Benchmark for C8H6O4 (P-1)

### Volume
| source | value | notes |
|---|---|---|
| r2SCAN+rVV10 | 9.081 Å³/atom | calculated |
| r2SCAN+D3(BJ) | 9.232 Å³/atom | calculated |
| rVV10 | 9.286 Å³/atom | calculated |
| HSE06+D3(BJ) | 9.636 Å³/atom | calculated |
| rev-vdW-DF2 | 9.386 Å³/atom | calculated |
| PET-OMAD-S+D3(BJ) (machine-learned potential) | 9.186 Å³/atom | calculated |
| measured | 9.85 Å³/atom | 298 K, diffraction |